Measurements on ZrSiO4 (I41/amd) find a thermal conductivity of 0.0401 W/(cm K) (zircon, single crystal, in the basal plane, 318.7 K, natural crystal with some impurity). Calculations on zircon-type ZrSiO4 (temperature: 300) with HSE06 yield a largest principal value of the lattice thermal conductivity tensor at room temperature (HSE06, phonon BTE) of 23.66 W m-1 K-1, an average lattice thermal conductivity without isotope scattering at room temperature from the Boltzmann transport equation using HSE06 of 21.24 W m-1 K-1, a relative contribution of four-phonon processes to the scattering of heat-carrying modes at room temperature, from the Boltzmann transport equation with HSE06 of 4.0 %, a HSE06 BTE mean free path Λ50 at 50% thermal conductivity accumulation at room temperature of 49.0 nm, a κ_lat (a axis, 300 K, HSE06 BTE) of 19.43 W m-1 K-1 and a phononic thermal conductivity κph parallel to the crystallographic b axis at room temperature from the BTE at the HSE06 level of 19.43 W m-1 K-1.
Calculations on LaCuTe2 (space group #156) with HSE06 yield a largest principal value of the lattice thermal conductivity tensor at room temperature (HSE06, phonon BTE) of 2.41 W m-1 K-1.
Calculations on chalcopyrite CuBSe2 (space group I-42d) (temperature: 300) with HSE06 yield a largest principal value of the lattice thermal conductivity tensor at room temperature (HSE06, phonon BTE) of 6.98 W m-1 K-1, an average lattice thermal conductivity without isotope scattering at room temperature from the Boltzmann transport equation using HSE06 of 6.73 W m-1 K-1, a relative contribution of four-phonon processes to the scattering of heat-carrying modes at room temperature, from the Boltzmann transport equation with HSE06 of 7.0 %, a HSE06 BTE mean free path Λ50 at 50% thermal conductivity accumulation at room temperature of 101.3 nm, a κ_lat (a axis, 300 K, HSE06 BTE) of 6.19 W m-1 K-1 and a phononic thermal conductivity κph parallel to the crystallographic b axis at room temperature from the BTE at the HSE06 level of 6.19 W m-1 K-1.
Calculations on CdGa4As4S (space group #160) (temperature: 300) with HSE06 yield a largest principal value of the lattice thermal conductivity tensor at room temperature (HSE06, phonon BTE) of 20.37 W m-1 K-1, an average lattice thermal conductivity without isotope scattering at room temperature from the Boltzmann transport equation using HSE06 of 17.39 W m-1 K-1, a relative contribution of four-phonon processes to the scattering of heat-carrying modes at room temperature, from the Boltzmann transport equation with HSE06 of 11.1 %, a HSE06 BTE mean free path Λ50 at 50% thermal conductivity accumulation at room temperature of 107.8 nm, a κ_lat (a axis, 300 K, HSE06 BTE) of 20.37 W m-1 K-1 and a phononic thermal conductivity κph parallel to the crystallographic b axis at room temperature from the BTE at the HSE06 level of 20.37 W m-1 K-1.
With HSE06, we obtain for TiVO3 (space group #148) (temperature: 300) (remark: without scattering by spins) a largest principal value of the lattice thermal conductivity tensor at room temperature (HSE06, phonon BTE) of 14.93 W m-1 K-1, an average lattice thermal conductivity without isotope scattering at room temperature from the Boltzmann transport equation using HSE06 of 14.13 W m-1 K-1, a κ_lat (a axis, 300 K, HSE06 BTE) of 13.65 W m-1 K-1, a phononic thermal conductivity κph parallel to the crystallographic b axis at room temperature from the BTE at the HSE06 level of 13.65 W m-1 K-1 and a lattice thermal conductivity along the c axis at room temperature (BTE, HSE06) of 14.93 W m-1 K-1.
Calculations on MgCd2Te3 (space group #44) (temperature: 300, grain: 20) with HSE06 yield a largest principal value of the lattice thermal conductivity tensor at room temperature (HSE06, phonon BTE) of 5.83 W m-1 K-1, an average lattice thermal conductivity without isotope scattering at room temperature from the Boltzmann transport equation using HSE06 of 5.55 W m-1 K-1, a relative contribution of four-phonon processes to the scattering of heat-carrying modes at room temperature, from the Boltzmann transport equation with HSE06 of 19.2 %, a HSE06 BTE mean free path Λ50 at 50% thermal conductivity accumulation at room temperature of 193.0 nm, a κ_lat (a axis, 300 K, HSE06 BTE) of 5.83 W m-1 K-1 and a phononic thermal conductivity κph parallel to the crystallographic b axis at room temperature from the BTE at the HSE06 level of 5.08 W m-1 K-1.
Calculations on Pm2Se3 (space group #62) with HSE06 yield a largest principal value of the lattice thermal conductivity tensor at room temperature (HSE06, phonon BTE) of 2.85 W m-1 K-1.
Experimentally, Cu2ZnGeTe4 (I-42m) has a thermal conductivity of 3.8 W/(m K) (295 K, less the electrons' part, room-temperature lattice conductivity). Calculations on Cu2ZnGeTe4 (space group #121) (temperature: 300) with HSE06 (remark: k-mesh untested) yield a largest principal value of the lattice thermal conductivity tensor at room temperature (HSE06, phonon BTE) of 8.68 W m-1 K-1, an average lattice thermal conductivity without isotope scattering at room temperature from the Boltzmann transport equation using HSE06 of 8.27 W m-1 K-1, a κ_lat (a axis, 300 K, HSE06 BTE) of 8.68 W m-1 K-1, a phononic thermal conductivity κph parallel to the crystallographic b axis at room temperature from the BTE at the HSE06 level of 8.68 W m-1 K-1 and a lattice thermal conductivity along the c axis at room temperature (BTE, HSE06) of 6.95 W m-1 K-1.
Calculations on ilmenite-type LiAsO3 (space group R-3) with HSE06 yield a largest principal value of the lattice thermal conductivity tensor at room temperature (HSE06, phonon BTE) of 30.31 W m-1 K-1.
With HSE06, we obtain for CuAlTe2 (space group #122) a largest principal value of the lattice thermal conductivity tensor at room temperature (HSE06, phonon BTE) of 8.49 W m-1 K-1.
With HSE06, we obtain for RbCu2VS4 (space group Ama2) a largest principal value of the lattice thermal conductivity tensor at room temperature (HSE06, phonon BTE) of 0.76 W m-1 K-1.
Calculations on Be2SnGeP4 (space group #82) with HSE06 yield a largest principal value of the lattice thermal conductivity tensor at room temperature (HSE06, phonon BTE) of 43.93 W m-1 K-1.
Calculations on AgCd2AlS4 (space group #121) with HSE06 yield a largest principal value of the lattice thermal conductivity tensor at room temperature (HSE06, phonon BTE) of 2.95 W m-1 K-1 and an increase in lattice thermal conductivity on isotopic purification at room temperature (HSE06) of 0.5 %.
With HSE06, we obtain for MgBe2Te3 (space group #36) (temperature: 300) a largest principal value of the lattice thermal conductivity tensor at room temperature (HSE06, phonon BTE) of 19.01 W m-1 K-1, an average lattice thermal conductivity without isotope scattering at room temperature from the Boltzmann transport equation using HSE06 of 20.79 W m-1 K-1, a relative contribution of four-phonon processes to the scattering of heat-carrying modes at room temperature, from the Boltzmann transport equation with HSE06 of 11.9 %, a HSE06 BTE mean free path Λ50 at 50% thermal conductivity accumulation at room temperature of 128.5 nm, a κ_lat (a axis, 300 K, HSE06 BTE) of 15.93 W m-1 K-1 and a phononic thermal conductivity κph parallel to the crystallographic b axis at room temperature from the BTE at the HSE06 level of 17.49 W m-1 K-1.
With HSE06+D3, we obtain for CrSiSe3 (space group #148) (temperature: 300) (remark: without scattering by spins) a largest principal value of the lattice thermal conductivity tensor at room temperature (HSE06, phonon BTE) of 23.36 W m-1 K-1, an average lattice thermal conductivity without isotope scattering at room temperature from the Boltzmann transport equation using HSE06 of 17.46 W m-1 K-1, a κ_lat (a axis, 300 K, HSE06 BTE) of 23.36 W m-1 K-1, a phononic thermal conductivity κph parallel to the crystallographic b axis at room temperature from the BTE at the HSE06 level of 23.36 W m-1 K-1 and a lattice thermal conductivity along the c axis at room temperature (BTE, HSE06) of 3.26 W m-1 K-1.
With HSE06, we obtain for Hg3SeS2 (space group #9) (temperature: 300) (remark: k-mesh untested) a largest principal value of the lattice thermal conductivity tensor at room temperature (HSE06, phonon BTE) of 0.93 W m-1 K-1, an average lattice thermal conductivity without isotope scattering at room temperature from the Boltzmann transport equation using HSE06 of 0.83 W m-1 K-1, a κ_lat (a axis, 300 K, HSE06 BTE) of 0.80 W m-1 K-1, a phononic thermal conductivity κph parallel to the crystallographic b axis at room temperature from the BTE at the HSE06 level of 0.76 W m-1 K-1 and a lattice thermal conductivity along the c axis at room temperature (BTE, HSE06) of 0.87 W m-1 K-1.